DFT results

Calculations on TlHgKCl6 (P312) with DFT-r2SCAN yield an electron effective mass m* of 0.79 m0.
With SCAN, we obtain for PbCd2Se2Te (P3m1) an electron effective mass m* of 0.19 m0.
Calculations on GaZnNiRh (F-43m) ((110) plane strained biaxially by +2.4%) with OFR2 yield a volume of 13 Å3/atom.
With DFT-PBEsol, we obtain for AuCeGe (P63mc) ((11-20) plane strained biaxially by -1.6%) a perpendicular strain ε_⊥ along the (11-20) normal of 1.367 %.
With MS-B86bl, we obtain for Bi2InAu2 (P63/mmc) (at a pressure of 8 GPa) a N(E) within ~0.2 eV of E_F of 0.303 states/eV per atom.
Calculations on B4P3As (I-42m) with GFN1-xTB (tight binding) (remark: doubtful) yield an electron effective mass m* of 0.45 m0.
With DFT-HSE06, we obtain for RhFeNb6 (Pm-3) a N(E) within ~0.2 eV of E_F of 0.418 states/eV per atom.
Calculations on GaCu2Fe (P4/mmm) with DFT-PBEsol yield a VRH Poisson's ratio of 0.304, a polycrystalline longitudinal elastic wave velocity v_l of 5.470 km/s, a transverse elastic wave velocity in the polycrystal of 2.901 km/s and a θ_D from the mean sound velocity of 424.8 K.
With MACE-MPA-0 (machine-learned potential), we obtain for Rh3CoSb4P4 (P1) a volume of 18 Å3/atom.
Calculations on Hf2Zr2C3O (R-3m) with MACE-MPA-0 (machine-learned potential) yield a formation enthalpy of -1.4 eV per atom.
Calculations on BiAs2InSe2Te4 (Pm) with r2SCAN+rVV10 yield a lattice parameter a of 7.340 Å, a lattice parameter b of 4.093 Å, a lattice constant c of 19.75 Å, a ρ of 6.471 g cm⁻³, a mean nearest-neighbour distance of 2.779 Å and a cell angle beta (conventional cell) of 99.00 °.
Calculations on ordered Pd2In0.5Ga2.5 (Cm) with DFT-r2SCAN yield a N(E) within ~0.2 eV of E_F of 0.263 states/eV per atom.
Calculations on Cs2TaCl6 (P-3m1) with DFT (LDA) yield a volume of 26 Å3/atom. When Cs2TaCl6 (Fm-3m) is measured, the volume is 30.10 Å³/atom (200 K, diffraction).
Calculations on GaTi4C2O (P-6m2) with DFT-PBEsol yield a bulk modulus K of 187 GPa.
Calculations on InRu4Nb3 (R-3m) ((0001) plane strained biaxially by -1.5%) with r2SCAN+D3(BJ)-ATM yield a volume of 16 Å3/atom.
With DFT-r2SCAN, we obtain for ordered Si2.5Ge0.5C2 (Imm2) (uniaxial [100] strain of +2%, laterally clamped) a N(E) within ~0.2 eV of E_F of 0.070 states/eV per atom, an energy relative to the unstrained structure of 4.826 meV per atom and a σ_uniaxial (tensile > 0) of 6.686 GPa.